olivine-type Mn2SiSe4: theory against experiment

Density. Calculations give 4.78 g/cm³ with r²SCAN+rVV10 and 4.69 g/cm³ with r2SCAN meta-GGA. Measurements give 4.66 g/cm³ (orthorhombic, X-ray density).

Curie-Weiss temperature. Calculations give -276 K with r2SCAN meta-GGA. In the lab it is -336 K (by magnetic susceptibility, on a polycrystal).